1. ZnCdSeTe (Cm, no. 8), aluminum atom occupying a zinc lattice site (next to 1 Se and 3 Te), 16.7% Al-doped: r²SCAN lattice constant a 22.66 Å, lattice constant b 4.347 Å, lattice constant c 7.529 Å, mean distance from the doped site to its 4 nearest neighbours 2.604 Å, change in volume per atom 1.742 %
2. In<sub>3</sub>GaO<sub>6</sub> (indium gallium oxide) (R3, no. 146), titanium atom occupying a gallium lattice site, 1 out of 4: GGA-PBE lattice constant a 5.476 Å, lattice constant c 14.51 Å, mean distance from the doped site to its 6 nearest neighbours 2.022 Å, change in volume per atom 1.241 %
3. A15 AuTi<sub>3</sub>, hafnium atom occupying a titanium lattice site, 16.7% Hf-doped: r²SCAN lattice constant a 5.152 Å, mean distance from the doped site to its 14 nearest neighbours 3.001 Å, change in volume per atom 3.804 %
4. RbCsPtI<sub>6</sub> (rubidium cesium platinum iodide) (F-43m, no. 216), barium atom occupying a rubidium lattice site, 1 out of 4: GGA-PBEsol lattice constant a 11.12 Å, mean distance from the doped site to its 12 nearest neighbours 3.808 Å, change in volume per atom -2.529 %
5. Bi<sub>2</sub>Sb<sub>2</sub>Se<sub>3</sub>Te<sub>3</sub> (Pm, no. 6): PBE+D3(BJ) lattice constant a 7.282 Å, lattice constant b 4.206 Å, lattice constant c 10.02 Å, density 7.145 g/cm³, mean distance to the nearest neighbour 2.946 Å, β of the conventional cell 104.0 °
6. HP3-silicon disulfide: GGA-PBE lattice constant a 5.638 Å, lattice constant c 8.716 Å, density 2.211 g/cm³, mean distance to the nearest neighbour 2.154 Å, shortest distance between two atoms 2.154 Å [measured: a = 5.42, c = 8.718 Å (X-ray diffraction); SiS2 (Ibam): density 2 g/cm³]
7. HfReSi (hafnium rhenium silicide) (P-62m, no. 189), gallium atom occupying a silicon lattice site (9-fold site), 16.7% Ga-doped: r²SCAN lattice constant a 6.967 Å, lattice constant c 3.371 Å, mean distance from the doped site to its 9 nearest neighbours 2.707 Å, change in volume per atom 0.766 %
8. AuCuO (gold copper oxide) (Cmme, no. 67), cobalt atom occupying a copper lattice site, 1 out of 8: GGA-PBEsol lattice constant a 6.026 Å, lattice constant c 4.169 Å, mean distance from the doped site to its 2 nearest neighbours 1.812 Å, change in volume per atom -0.824 %